RuCuAl2 (P4/mmm)
functional: DFT (PBE)
remark: doubtful: it includes the strain energy of another functional's geometry
E_f: -0.50 eV per atom

Sn2S3Se, 2D sheet, +1.5% uniaxial strain along a shortest lattice vector
functional: DFT (r2SCAN)
unit-cell parameter a: 3.769 Å
lattice constant b: 12.79 Å
average distance from each atom to its closest neighbor: 2.586 Å
z_max − z_min of the atomic positions: 3.242 Å
shortest center-to-vertex distance in the Se coordination polyhedron: 2.696 Å
longest Se bond length in the first coordination shell: 2.700 Å

InGaO3 (C2/m)
functional: DFT (PBEsol)
volume per atom: 11.6 Å^3/atom
measured: InGaO3 (P63/mmc): volume = 11.42 Å³/atom (diffraction)

cubic TaPd5 (F-43m, No. 216)
functional: DFT (LDA)
calculated Eg: 0.00 eV

Ti3VNi2Al6 (P2/m)
functional: SCAN
electronic DOS in a window of about ±0.4 eV centered on the Fermi energy: 0.587 states/eV per atom

rutile-type IrO2
functional: MACE-MPA-0 (machine-learned potential)
volume per atom: 11.1 Å^3/atom
measured: volume = 10.68 Å³/atom (diffraction)

monoclinic GeSiO4 (P2, No. 3)
functional: DFT (PBEsol)
density: 3.448 g/cm3
average distance from each atom to its closest neighbor: 1.661 Å
unit-cell parameter a: 5.544 Å
lattice constant b: 4.960 Å
c-axis lattice parameter: 8.655 Å
angle between the a and c axes of the conventional cell: 90.07 deg

1T-TaSe2 (P-3m1), +2% biaxial strain in the (0001) plane, other dimensions held
functional: optB88-vdW
electronic DOS in a window of about ±0.2 eV centered on the Fermi energy: 0.663 states/eV per atom
average vF: 4.170 10⁵ m/s
elastic strain energy: 9.140 meV atom⁻¹
average in-plane stress (tensile positive): 2.928 GPa

Ba2SrSn3O9 (P4/mmm)
functional: rSCAN
calculated minimum direct energy gap: 2.331 eV

rock-salt YN (Fm-3m, No. 225), +1.6% uniaxial strain along [110], other dimensions held
functional: DFT (PBE)
average distance from each atom to its closest neighbor: 2.448 Å
shortest center-to-vertex distance in the N coordination polyhedron: 2.448 Å
longest N bond length in the first coordination shell: 2.468 Å

orthorhombic Hf3SnO8 (C222, No. 21)
functional: LAK
remark: doubtful
reciprocal of the direction-averaged inverse hole effective mass: 3.043 mₑ

rhombohedral InBN2 (R3m, No. 160), at 5 GPa
functional: DFT (r2SCAN)
reciprocal of the direction-averaged inverse hole effective mass: 0.407 mₑ

orthorhombic HfZr3O8 (C222, No. 21)
functional: r²SCAN+D3(BJ)-ATM
remark: doubtful
reciprocal of the direction-averaged inverse hole effective mass: 1.172 mₑ

rhombohedral BiAlO3, at 2.5 GPa
functional: DFT (PBEsol)
dilatation ΔV/V: -1.736 %

monoclinic In2YAlN4 (Cm, No. 8)
functional: DFT (PBE)
K0: 128 GPa

GaN, +1% biaxial strain in the (0001) plane
functional: DFT (PBEsol)
remark: without LO-TO splitting
highest optical phonon frequency at Γ: 669 cm-1
measured: unstrained GaN (P63mc): highest zone-centre phonon = 692 cm⁻¹ (300 K, inelastic x-ray scattering)

hexagonal ZrSiC2 (P63mc, No. 186), at 6 GPa
functional: DFT (PBEsol)
calculated minimum direct energy gap: 0.858 eV

SbAsN2, 2D sheet
functional: revPBE
VBM depth below vacuum: 4.71 eV

ZnO, 2D sheet
functional: DFT (PBE)
EA: 3.61 eV

triclinic Y2Ga2AlInN6 (P1, No. 1), -1.5% uniaxial strain along [001]
functional: DFT (LDA)
average electron effective mass: 0.39 mₑ

Nb3ZrCN3 (Pm)
functional: DFT (PBE)
electronic DOS in a window of about ±0.2 eV centered on the Fermi energy: 0.382 states/eV per atom

monoclinic MgSn2O4 (C2/m, No. 12)
functional: DFT (r2SCAN)
remark: doubtful: it includes the strain energy of another functional's geometry
E_f: -1.92 eV per atom

monoclinic W2Mo5 (C2/m, No. 12), -0.5% uniaxial strain along [001]
functional: WC
electronic DOS in a window of about ±0.2 eV centered on the Fermi energy: 0.570 states/eV per atom
elastic strain energy: 0.410 meV atom⁻¹
uniaxial stress (+ tensile, − compressive): -1.712 GPa

rock-salt KBr (Fm-3m, No. 225), at 4 GPa
functional: DFT (PBE)
average electron effective mass: 0.36 mₑ
measured: KBr (Fm-3m) at ambient pressure: electron mass = 0.7 m_e (polaron, cyclotron resonance)